DFT results

PBEsol run on metacinnabar (mercury sulfide) finished: volume = 25 Å³ per atom [measured: volume 25.05 Å³/atom (diffraction)]
PET-OMat-S+D3(BJ) (machine-learned potential) run on ordered W0.5Mo0.5Se2 (space group P-6m2, #187) finished: volume = 20 Å³ per atom
LDA run on ZrSnO4 (space group Pnc2, #30), in the unit cell of TiSnO4 finished: mean electron effective mass = 0.60 electron masses
r2SCAN run on rock-salt RbBr (space group Fm-3m), +3% biaxial strain in the (110) plane, other dimensions held finished: mean electron effective mass = 0.40 electron masses
PBE0 run on Al6PN5 (space group P31m, #157) finished: computed smallest direct gap = 5.096 eV
PBE run on Sn2GeSiO8 (space group R3m, #160) finished: hole mass (harmonic mean over directions) = 2.908 m_e
LDA run on NaO4I (space group I41/a), -2.4% uniaxial strain along [110] finished: energy relative to the unstrained cell = 1.583 meV/atom, uniaxial stress, positive in tension = -1.640 GPa
PBE run on full-Heusler MnRh2Sn finished: volume = 16 Å³ per atom [measured: volume 15.20 Å³/atom (diffraction)]